Computed values

[r2SCAN+rVV10] Sc3Ru2Pt (space group P4/mmm): mean atomic volume = 16.5 Å^3/atom
[r2SCAN] MgZrF6 (space group C2/m): n_avg (long-wavelength limit, mean over directions) = 1.399
[r2SCAN] FeAl (space group Imma), at 6 GPa (remark: doubtful: the cells may differ in a second way, such as a distortion that only some of them made, so their differences needn't come from the stated change): mean atomic volume = 12.3 Å^3/atom [experiment: FeAl (Pm-3m) at ambient pressure: volume = 12.32 Å³/atom (diffraction)]
[r2SCAN] orthorhombic LaGaO3 (space group Pnma) (remark: doubtful: the cell and its end members may not have kept one structure): energy relative to the composition-weighted average of La2O3 and Ga2O3 in their Pbcn forms = -147.4 meV atom⁻¹
[PBEsol] Pt5SiP (space group P4/mmm): mean atomic volume = 14.7 Å^3/atom
[r2SCAN+SOC] HgCd4STe4 (space group R3m), +1.6% (0001) biaxial strain: strain energy E_s = 3.862 meV atom⁻¹, avg. in-plane stress (+ = tension) = 1.152 GPa
[MACE-MPA-0 (machine-learned potential)] Ba2NbSnO6 (space group P4/mmm): bulk modulus K = 108 GPa
[PBEsol] CsBiSeS (space group Cm): ΔH_f = -0.79 eV per atom
[SevenNet-l3i5 (machine-learned potential)] ordered In0.8Ga0.2As (space group Imm2): elastic Debye temperature θ_D = 228.2 K
[HSE06] Nb4Ir4Ga2BiSb (space group I-4): ΔH_f = -0.67 eV per atom
[LDA] Mg2LiInS4 (space group I-42m): average electron effective mass = 0.28 m_0
[HISS] Hf2RhAu3 (space group P4mm), -0.5% [110] uniaxial strain: N(E) within ~0.2 eV of E_F = 0.325 states/eV per atom, strain energy E_s = 0.376 meV atom⁻¹, uniaxial stress (+ tensile, − compressive) = -1.412 GPa
[PET-OMAD-S (machine-learned potential)] ordered Ge0.25Sn0.75O2 (space group Pmmm): mean atomic volume = 11.5 Å^3/atom
[HSE06] La2TaNbS8 (space group C2): average electron effective mass = 0.52 m_0
[r2SCAN+D3(BJ)] Zn2SnSe4 (space group I-4): theoretical bandgap energy = 1.29 eV
[r2SCAN] SrNa6F8 (space group R-3): density = 3.022 g/cm^3, mean nearest-neighbour distance = 2.204 Å, lattice parameter a = 9.422 Å, lattice constant c = 8.095 Å, mean distance d_avg of the 7 nearest atoms from the Na site = 2.499 Å
[BEEF-vdW] WNbRuCu (space group P2/m): ΔH_f = 0.10 eV per atom
[BLYP] MnPtCu2 (space group I4/mmm) (remark: doubtful: it includes the strain energy of another functional's geometry): ΔH_f = -0.16 eV per atom
[PBEsol] ordered Li3Sb0.75As0.25 (space group Pm-3m): bulk modulus K = 36 GPa
[PET-OMat-S (machine-learned potential)] ZrNi2Cu3 (space group P6/mmm): mean atomic volume = 13.4 Å^3/atom
[GLLB-SC] TeSe2 (space group C2), -3% [010] uniaxial strain (remark: doubtful: the cell may not be fully relaxed): theoretical lowest direct bandgap = 1.637 eV
[DD-RSH-CAM] Tl2FBr (space group R-3m): theoretical bandgap energy = 3.00 eV
[r2SCAN] VGeS4 (space group I41md) (remark: doubtful: the cell and its end members may not have kept one structure): energy relative to the composition-weighted average of VS2 and GeS2 in their P42/mnm forms = -12.24 meV atom⁻¹
[PET-OMat-S (machine-learned potential)] LaTiC (space group Pmmn): ΔH_f = -0.44 eV per atom
[PET-OMAD-S (machine-learned potential)] Ag3TiRh4 (space group P4/mmm) (remark: without LO-TO splitting): highest optical phonon frequency at Γ = 236 cm-1
[HSE06] Cs2HfBrI5 (space group I4mm): theoretical lowest direct bandgap = 3.141 eV
[PBEsol] Ca2STe (space group R3m): elastic constant C11 = 38.79 GPa, elastic constant C12 = 27.61 GPa, elastic constant C13 = 26.36 GPa, elastic constant C33 = 51.71 GPa, elastic constant C44 = -0.09 GPa
[r2SCAN] Sn2AsS (space group R-3m): N(E) within ~0.2 eV of E_F = 0.474 states/eV per atom
[PBEsol] K2Li4BiSb (space group Pmm2), -1.5% [001] uniaxial strain: mean atomic volume = 27.4 Å^3/atom
[r2SCAN] FeNi5 (space group P2/m): net magnetic moment μ = 1.10 μ_B/atom
[PBEsol] MoAl (space group Cmcm): N(E) within ~0.2 eV of E_F = 0.707 states/eV per atom, Fermi-surface average of v_F = 3.661 10⁵ m/s
[PBEsol] AuAlS2 (space group I4/mcm) (remark: without LO-TO splitting): highest optical phonon frequency at Γ = 484 cm-1